vacancy-ordered double perovskite Rb2PbCl6 (Fm-3m): calculated and measured properties

Volume. Calculations give 31.71 Å³/atom with HSE06 hybrid DFT and 32.76 Å³/atom with DFT (PBE). In the lab it is 29.46 Å³/atom (diffraction), 29.63 Å³/atom (diffraction) and 29.43 Å³/atom (diffraction).

Formation energy. Calculations give -1.398 eV/atom with HSE06 hybrid DFT and -1.346 eV/atom with DFT (PBE). Experiment gives -1293 kJ/mol, or -1.489 eV/atom (formation enthalpy, single crystal, 298 K).